Calculated properties

formula	symmetry	case	functional	remark	result	experimental value
NaCu3ZrTeSeS2	Cm, monoclinic	-	DFT-PBEsol	-	static ε_r 9	-
Cu2NiO3	Pmmn, orthorhombic	(010) facet, d_slab = 4.7 Å	DFT (LDA)	not the ground state; doubtful	largest single-site spin moment (m_max) 0.101 Bohr magnetons	-
Na2HfI6	R-3, rhombohedral	free-standing 2D crystal, 1-layer	rev-vdW-DF2	-	calculated band gap 2.4 eV	-
CuNbO3	P-1, triclinic	-	DFT-r2SCAN	-	electron effective mass 1.38 m_0	-
RuNbO4	I4_1md, tetragonal	(110) facet, d_slab = 9.6 Å	DFT-HSE06	doubtful	electron affinity χ 6.2 eV	-
SrPdZnSn2	-	(100) film, about 9 Å thick (on the ordered crystal's own axes), with Au for the outermost Pd	DFT-HSE06	-	electronic density of states near the Fermi level (within about 0.2 eV) 0.395 states/eV per atom	-
chalcopyrite cadmium germanium arsenide	-	P_{As} center, substitution level 1/16	r2SCAN+D3(BJ)-ATM	-	ΔE_sub 0.0 eV	-
CaMgNi2In4	Amm2	-	DFT-PBEsol	-	electronic density of states near the Fermi level (within about 0.4 eV) 0.432 states/eV per atom	-
Ag2GeSiS4	Pmn2_1, orthorhombic	(110) facet, d_slab = 10.3 Å	DFT-PBEsol	-	electron affinity χ 3.7 eV	-
Ag4Sn2Se5	R-3m, rhombohedral	(10-11) facet, d_slab = 3.6 Å	DFT-r2SCAN	-	E_vac − E_F 5.5 eV	-
SbS2	C2/m, monoclinic	Te_{S} center (site 1 of 4), Te doping level: 4.17%	r2SCAN+D3(BJ)	-	calculated max. energy gap near E_F 1.245 eV; calculated E_gap (HOMO-LUMO) 1.245 eV	-
Rb2NbVO2I8	P-1, triclinic	-	r2SCAN+D3(BJ)	-	avg. distance from Nb to its 2 NNs 1.921 Å	-
Mg2Zn4S5N	Cm	close pair	DFT-HSE06	doubtful: it includes the strain energy of another functional's geometry	pairwise interaction energy ΔE_int (positive = repulsive) 0.019 eV	-
ilmenite-type LiNbO3	R-3	-	WC	-	calculated max. energy gap near E_F 3.948 eV; calculated E_gap (HOMO-LUMO) 3.948 eV	LiNbO3 (R3c): band gap = 3.97 eV (optical absorption edge)
CaNi4Al8	C2/m, monoclinic	neutral V_{Ni} center, pure-element reservoirs, 26-atom supercell	r2SCAN+rVV10	-	energy of formation 2.3 eV	-
CdI2-type silicon disulfide	-	free-standing 2D crystal, 3 monolayers	HSE06+D3	-	mean nearest-neighbour (NN) spacing 2.288 Å; vertical distance between the top and bottom atoms 14.61 Å; mean interlayer distance 6.003 Å	-
CaAu2	Imma, orthorhombic	-	vdW-DF-cx	-	electronic density of states near the Fermi level (within about 0.4 eV) 0.328 states/eV per atom	-
Mg2Au3Cu	Cmmm, orthorhombic	-	DFT-PBEsol	without LO-TO splitting	top zone-centre optical mode 293 cm⁻¹	-
LuNiPb	P-62m, hexagonal	-	MS-PBEl	-	electronic density of states near the Fermi level (within about 0.4 eV) 0.414 states/eV per atom	-
orthorhombic barium germanate	-	-	DFT-HSE06	-	calculated min. direct gap 5.571 eV	-
SnAu	Pm-3m	(110) surface, 9.9 Å film	PBEsol+D3(BJ)	-	electronic density of states near the Fermi level (within about 0.2 eV) 0.434 states/eV per atom	-
CaPt5Sb	P-1, triclinic	neutral V_{Ca} center (18-fold site), 42-atom host supercell	DFT-r2SCAN	-	electronic density of states near the Fermi level (within about 0.4 eV) 0.603 states/eV per atom	-
Heusler Zr2TiAl	-	(110) facet, d_slab = 4.8 Å	DFT-PBEsol	-	E_vac − E_F 3.8 eV	-
NbIr	P4/mmm, tetragonal	Na_{Nb} center, substitution level 1/16	r2SCAN-L	doubtful: it includes the strain energy of another functional's geometry	ΔE_sub 2.5 eV	-
MgZnS2	P3m1, trigonal	(11-20) facet, d_slab = 3.9 Å	DFT-r2SCAN	-	electron affinity χ 2.9 eV	-
Co2Pt	I4/mmm, tetragonal	(110) facet, d_slab = 5.6 Å	DFT-r2SCAN	-	electronic density of states near the Fermi level (within about 0.2 eV) 0.821 states/eV per atom; spin polarization ratio near the Fermi energy -66.98 %; largest single-site spin moment (m_max) 2.177 Bohr magnetons	-
CaIr2Al9	P6/mmm, hexagonal	-	DFT-r2SCAN	-	ΔE_f -0.6 eV atom⁻¹	-
PdAu12In6	R-3, rhombohedral	(0001) facet, d_slab = 8.0 Å	optB86b-vdW	doubtful	electronic density of states near the Fermi level (within about 0.2 eV) 0.277 states/eV per atom	-
Ca3PtGa3Sn2	P-62m, hexagonal	(10-10) facet, d_slab = 12.5 Å	DFT-HSE06	doubtful	E_vac − E_F 3.3 eV	-
VMo6	R-3m, rhombohedral	-	SevenNet-l3i5 (machine-learned potential)	-	elastic constant C44 51.74 GPa; ν (Hill average) 0.425; v_L (polycrystal) 5.707 km/s; polycrystalline transverse sound velocity 2.057 km/s; Debye temperature from elastic constants 278.6 K	-
Ti3Nb2C4	C2/m, monoclinic	(001) facet, d_slab = 19.6 Å	DFT-HSE06	-	electronic density of states near the Fermi level (within about 0.2 eV) 0.343 states/eV per atom	-
strontium indate	Fd-3m, cubic	S_{O} center, substitution level 1/16	DD-r2SCANH	-	calculated max. energy gap near E_F 3.833 eV; calculated E_gap (HOMO-LUMO) 3.833 eV	undoped SrIn2O4 (orthorhombic, Pnma): band gap = 3.67 eV (powder, diffuse reflectance)